Simulation summary

Within PET-MAD-S 1.6 (machine-learned potential), LiAg2Cd [Fm-3m] is found to have an elastic constant C11 of 61.43 GPa, an elastic constant C12 of 62.37 GPa and an elastic constant C44 of 32.84 GPa.
MgAg2Cd [Fm-3m] was studied in r2SCAN meta-GGA, where its density of states within about 0.2 eV of the Fermi level equals 0.254 states/eV per atom and its mean Fermi velocity equals 14.30 10⁵ m/s.
Within HSE06@PBE, ordered Ga₀.₇₅Al₀.₂₅N [Pm] (-2.25% (001) biaxial strain, out-of-plane dimension fixed) is found to have a calculated band gap of 4.07 eV. In experiments on Ga0.75Al0.25N (alloy, P63mc), the band gap is 3.95 eV (film, 106 nm, 300 K, spectroscopic ellipsometry).
Within DFT (PBEsol), indium aluminum phosphide (InAl₂P₃) [I4̄m2] is found to have a bulk modulus of 80 GPa.
Sn₃Ge₂SiN₈ [C2/m] was studied in DFT (PBEsol), where its volume equals 11.3 Å³/atom.
WSeS [P3̄m1] (+2.4% [11̄00] uniaxial strain, lateral dimensions fixed) was studied in GFN1-xTB (tight binding), where its hole mass (harmonic mean over directions) equals 0.898 m_e, its energy relative to the unstrained cell equals 5.906 meV/atom and its uniaxial stress, positive in tension equals 4.283 GPa.
ordered TiSi₀.₅Ge₀.₅ [Immm] was studied in vdW-DF-cx, where its density of states within about 0.2 eV of the Fermi level equals 0.619 states/eV per atom and its mean Fermi velocity equals 3.420 10⁵ m/s.
Within DFT (PBE), ordered Sn₀.₂₅Si₀.₂₅Ge₀.₅ [P4̄m2] (-0.75% (100) biaxial strain) is found to have a lattice constant c of 5.889 Å, a density of 4.781 g/cm³, a mean distance to the nearest neighbour of 2.503 Å, a shortest distance from Ge to its first shell of neighbours of 2.457 Å, a longest distance from Ge to its first shell of neighbours of 2.634 Å and a strain normal to the (100) plane of 0.400 %.
Within DFT-LDA, titanium manganese sulfide (TiMnS₄) [P2₁/c] is found to have a magnetic moment of 0.24 μB/atom.
Within PET-MAD-S 1.6 (machine-learned potential), Mg₅ZnP₂BiAs [Amm2] is found to have a formation energy of -0.43 eV/atom.
ordered CdSe₀.₅S₀.₅ [P4̄m2] was studied in PBE+D3(BJ), where its hole mass (harmonic mean over directions) equals 0.219 m_e.
tetragonal BaTiO₃ [P4mm] was studied in DFT (PBEsol), where its lowest optical phonon at the zone centre (negative if imaginary) equals -117.0 cm⁻¹.
Within WC, intermetallic GdAu₂ [P6/mmm] (under 3 GPa) (remark: doubtful) is found to have a mean Fermi velocity of 4.165 10⁵ m/s.
Within DFT (PBE), YMn2Ge2C [P4/mmm] (+0.75% shear strain between [100] and [001]) is found to have a calculated band gap of 0.00 eV.
SnSi4Ge5 [R3m] was studied in AM05 (remark: doubtful: the gap is so narrow that the bands may be crossed or inverted), where its calculated smallest direct gap equals 0.021 eV.
Within DFT (PBE), strontium hafnium tin oxide (Sr₂HfSnO₆) [I4/m] (-3% [110] uniaxial strain, lateral dimensions fixed) is found to have a mean distance to the nearest neighbour of 2.161 Å, a shortest distance from Sr to its first shell of neighbours of 2.597 Å and a longest distance from Sr to its first shell of neighbours of 2.842 Å.